We ran r²SCAN+D3(BJ) on CF3I in Cmce (at 0.5 GPa) and found that its electron band mass is 9.17 m_e.
We ran AM05 on AlB2-type yttrium diboride in #191 and found that its atomic volume is 12 Å3/atom. When it is measured, the volume is 12.12 Å³/atom (diffraction).
We ran LDA on In4GaAlN6 in #143 and found that its calculated smallest valence-to-conduction band gap at the same k-point is 0.450 eV.
When Ag2Zn3Al3 in #155 is calculated with r²SCAN, the bulk modulus B is 96 GPa.